Simulation summary

[DFT-PBEsol] Nb2Ru3 [I4/mmm]: formation energy per atom = -0.1 eV/atom
[GW (G0W0 from HSE06)] manganese carbodiimide (MnCN₂) [P6₃/mmc] (remark: not the ground state): theoretical E_gap = 3.7 eV [observed: MnCN2 (R-3m): band gap = 3.4 eV (powder, 295 K, N K-edge X-ray emission and absorption)]
[WC] TiNiSi₂ [Pmmm], at the lattice parameters of TiPtSi₂: DOS within ~0.2 eV of E_F = 0.546 states/eV per atom, average v_F = 4.004 10⁵ m/s, largest on-site spin moment = 0.000 μ_B
[AM05+SOC] Ni₂Cu₃ [Immm]: DOS within ~0.2 eV of E_F = 0.973 states/eV per atom, largest on-site spin moment = 0.183 μ_B, largest absolute orbital contribution to an atom's magnetic moment = 0.017 μ_B